Calculated properties

[HSE03] low quartz (SiO₂), +1.5% equibiaxial strain in (112̄0): calculated E_g (direct) = 7.643 eV [measured: unstrained SiO2 (P42/mnm): optical gap 8.75 eV (single crystal, 290 K, optical absorption threshold)]
[r2SCAN0] wurtzite AlN: calculated E_g (direct) = 6.720 eV [measured: band gap 6.2 eV (wurtzite, 300 K, direct)]
[HSE06@PBE] ordered Cd₀.₅Mg₀.₅Te in P3m1, No. 156: calculated E_g (direct) = 2.111 eV
[PBE0@PBE] Li₅AsO in F4̄3m, No. 216: calculated E_g (direct) = 1.730 eV